At the r2SCAN level, Co4Zn5Ge3 (P4mm) shows a formation enthalpy of 0.01 eV/atom. According to r2SCAN, SrScF5 (C2/c) has a formation enthalpy of -4.26 eV/atom. According to r2SCAN, SrSc₂O₄ (strontium scandate) (Fd3̄m) has a formation enthalpy of -3.58 eV/atom. At the BEEF-vdW level, CaTbAl4 (P-3m1) shows a formation enthalpy of -0.41 eV/atom. At the PBE level, La₂AsTe (P4/mmm) shows a formation enthalpy of -1.57 eV/atom. At the PBE level, Ca₃Au₄ (Pmma) shows a formation enthalpy of -0.76 eV/atom. At the PBE level, CeRuB₂ (Pnma) shows a formation enthalpy of -0.57 eV/atom. According to r2SCAN, MoAlB MAB phase (Cmcm) has a formation enthalpy of -0.48 eV/atom. As measured, it has a formation enthalpy of -132 kJ/mol (layered orthorhombic MoAlB, ceramic, 298 K, thermal analysis and calorimetry with literature data for MoB and Al). At the r2SCAN level, NaMgAsO4 (Pnma) shows a formation enthalpy of -2.11 eV/atom. According to vdW-DF-cx, IF₅ (iodine(V) fluoride) (P4) has a formation enthalpy of -1.59 eV/atom. According to r2SCAN, Zr₃AlN (Cmcm) has a formation enthalpy of -1.09 eV/atom. According to r2SCAN, fluorite-type PtGa₂ (Fm3̄m) has a formation enthalpy of -0.63 eV/atom.